Simulation summary

Fe9PtPd2 in Cmmm, +3.6% shear strain between [100] and [010] / LDA / net magnetic moment: 1.9 μB/atom
AlIn2Te2S2 in P3m1, at p = 3 GPa / PBE+D3(BJ) / lattice constant a: 4.129 Å / density: 5.292 g/cm³ / mean distance to the nearest neighbour: 2.587 Å / shortest distance from Te to its first shell of neighbours: 2.700 Å / longest distance from Te to its first shell of neighbours: 2.960 Å / change in volume: -5.304 %
InAl2P3 in P3m1 / LDA / volume: 22 Å³/atom
ordered AgTa0.5Nb0.5O3 in R3 / PBE / hole mass (harmonic mean over directions): 1.881 m_e
WMoSi4 in I41/amd / r2SCAN / volume: 13 Å³/atom
Nb3MoCo8 intermetallic in P-4m2, at p = 3 GPa / PBE (remark: doubtful) / net magnetic moment: 0.2 μB/atom
Ga2InN3 in R3, +1.6% uniaxial strain along [0001], other dimensions held / PBEsol / mean electron effective mass: 0.09 m_e
ordered Ta0.5Nb0.5N in P-3m1, in the TaMoN2 lattice / PBE / computed band gap: 0.0 eV
zincblende ZnS in F-43m, uniaxially strained by +0.8% along [111] / Stillinger-Weber (force field) / volume: 20 Å³/atom; vs experiment: unstrained ZnS (F-43m): volume 19.09 Å³/atom (diffraction)
ordered Hf0.5Zr0.5Se2, 2D form, uniaxially strained in-plane by +1.2%, normal to a shortest lattice vector / PBEsol / hole mass (harmonic mean over directions): 0.162 m_e / energy relative to the unstrained cell: 1.078 meV/atom / uniaxial stress, positive in tension: 0.789 N/m
ordered Si0.1Ge0.9 in R3m / MACE-MPA-0 (machine-learned potential) / elastic constant C44: 38.16 GPa / Poisson's ratio (Hill average): 0.258 / Vickers hardness (empirical estimate): 6.523 GPa / longitudinal speed of sound in a polycrystal: 5.190 km/s / transverse speed of sound in a polycrystal: 2.965 km/s / elastic Debye temperature: 344.7 K
cobalt nickel silicide CoNi2Si6 in Immm, (001) in-plane biaxial strain of -1.5% / r2SCAN / density of states within about 0.2 eV of the Fermi level: 0.123 states/eV per atom / energy relative to the unstrained cell: 6.635 meV/atom / mean in-plane stress, positive in tension: -5.814 GPa